Computed values

WReSe4 [P-6m2] | optB88-vdW (remark: doubtful: it includes the strain energy of another functional's geometry) | energy of formation: -0.26 eV per atom
Ta₂WCrP₄ [P3m1] | PBE (remark: doubtful: it includes the strain energy of another functional's geometry) | energy of formation: -0.69 eV per atom
HfWZr₂Si₄ [Pm] | PBE | energy of formation: -0.62 eV per atom
HfTiPt₂S₈ [C2/m] | PBE | energy of formation: -0.80 eV per atom
Pb₂SnSe₃ [Cmmm] | LDA (remark: doubtful: it includes the strain energy of another functional's geometry) | energy of formation: -0.48 eV per atom
Ni3GeSi2 [P21/m] | PBEsol | energy of formation: -0.44 eV per atom
Nb₃WSi₈ [Immm] | r2SCAN (remark: doubtful: it includes the strain energy of another functional's geometry) | energy of formation: -0.39 eV per atom
wurtzite gallium phosphide | LDA | energy of formation: -0.42 eV per atom [experiment: GaP (F-43m): formation enthalpy -100 kJ/mol, or -0.53 eV/atom (298 K, thermochemical tables)]
Si₂GeP₄ [P2₁/m] | PET-MAD-S 1.6 (machine-learned potential) | energy of formation: 0.12 eV per atom
Pb₂HfTiO₆ [P4/mmm] | PBE (remark: doubtful: it includes the strain energy of another functional's geometry) | energy of formation: -2.53 eV per atom
rutile-type chromium dioxide, started as rutile | PBEsol | energy of formation: -1.99 eV per atom [experiment: formation enthalpy -598 kJ/mol (298 K)]
Sc2Pt8GaSb [R3m] | MACE-MPA-0 (machine-learned potential) | energy of formation: -0.59 eV per atom
HfV₃O₈ [Cm] | revPBE (remark: doubtful: it includes the strain energy of another functional's geometry) | energy of formation: -2.62 eV per atom
LuAsSe₂Te₂ [P6̄m2] | PBE (remark: doubtful: it includes the strain energy of another functional's geometry) | energy of formation: -0.49 eV per atom
Na₂Re₂AsP [P4mm] | PW91 | energy of formation: -0.16 eV per atom
KAu₂Br₃ [Cmcm] | LDA (remark: doubtful: it includes the strain energy of another functional's geometry) | energy of formation: -0.61 eV per atom